Simulation summary

## Cd2SeTe [R-3m], -1.2% uniaxial strain along [0001]
GGA-PBEsol results
volume: 25 Å³ per atom

## trigonal Ta2WPtSe8 [P3m1]
DFT-LDA results
density of states within about 0.4 eV of the Fermi level: 0.523 states/eV per atom

## tetragonal Bi4Ti3O12 [I4/mmm], initial structure: Fmmm
GGA-PBE results
density: 7.927 g/cm³
mean distance to the nearest neighbour: 2.054 Å
lattice constant a: 3.840 Å
lattice constant c: 33.28 Å
shortest distance from Bi to another atom: 2.312 Å
experiment: density 7.96 g/cm³ (tetragonal), a = 3.866 Å (Aurivillius, I4/mmm)

## rhombohedral KCu4As2 [R-3m], +3% (0001) biaxial strain, out-of-plane dimension fixed
GGA-PBEsol results
density of states within about 0.2 eV of the Fermi level: 0.326 states/eV per atom

## orthorhombic Ru3Pt [Pmm2]
vdW-DF2 results
volume: 16 Å³ per atom

## Be3HgO4 [I-42m]
GGA-PBE results
formation energy: -1.8 eV per atom

## YCl3, atomically thin sheet
GGA-PBE results
lowest optical phonon at the zone centre (negative if imaginary): 52.43 cm⁻¹

## rhombohedral PtNi [R-3m]
revTPSS results
remark: doubtful: it includes the strain energy of another functional's geometry
formation energy: 0.0 eV per atom
experiment: PtNi (P4/mmm): formation enthalpy -19 kJ/mol (298 K, calorimetry)

## hexagonal GaNbC2 [P63mc], (11-20) plane strained biaxially by -1.5%
GGA-PBEsol results
volume: 13 Å³ per atom

## cubic Ba2AgSb [Fm-3m], (001) plane strained biaxially by -1.5%
optB88-vdW results
lowest optical phonon at the zone centre (negative if imaginary): 64.55 cm⁻¹

## monoclinic Li2TaNbO6 [C2]
GGA-PBE results
calculated smallest direct gap: 3.913 eV

## rhombohedral Ga5PAs2Sb2 [R3m]
PET-MAD-S 1.6 (machine-learned potential) results
formation energy: -0.3 eV per atom